Computed values

When SnGeTe2 [P4/mmm] is calculated with DFT (LDA), the computed band gap is 0.00 eV. As measured, SiO2 (P3221) has a band gap of 9.0 eV (quartz, approximate). We ran rSCAN on α-quartz SiO2 [P3221] and found that its computed band gap is 6.47 eV. We ran DFT-PBE on trigonal Ga3AlPb4Si4H4 [P3m1] and found that its computed band gap is 0.00 eV. In experiments on AlAs (F-43m) at ambient pressure, the band gap is 2.16 eV. When aluminum arsenide (under an applied pressure of 3 GPa) is calculated with PBEsol+D3, the computed band gap is 1.39 eV. We ran DFT (LDA) on monoclinic NiCoFe2 [P2/m] (-2% strain applied along the [010] axis) and found that its computed band gap is 0.00 eV. Measurements on YRh3B (Pm-3m) find a band gap of 0 eV (a metal, no gap). When perovskite-type YRh3B [Pm-3m] is calculated with DFT (LDA), the computed band gap is 0.00 eV. When tetragonal Fe2BaP2 [I4/mmm] (under an applied pressure of 10 GPa) is calculated with DFT-PBEsol, the computed band gap is 0.00 eV. When trigonal Zn3CaS4 [P3m1] is calculated with DFT (LDA), the computed band gap is 1.89 eV. We ran HSE06@PBE on trigonal AgLi2F3 [P-3m1] and found that its computed band gap is 3.74 eV. Experiment gives InTe (tetragonal TlSe-type, I4/mcm) a band gap of 0.4 eV (77 K, scanning tunnelling spectroscopy). We ran PBE+D3(BJ) on rhombohedral indium monotelluride [R3m] and found that its computed band gap is 0.20 eV. When rhombohedral Ti2GaCuO6 [R3] is calculated with DFT-PBE, the computed band gap is 0.97 eV. When a sheet of SnSSe is calculated with HSE03, the computed band gap is 1.49 eV.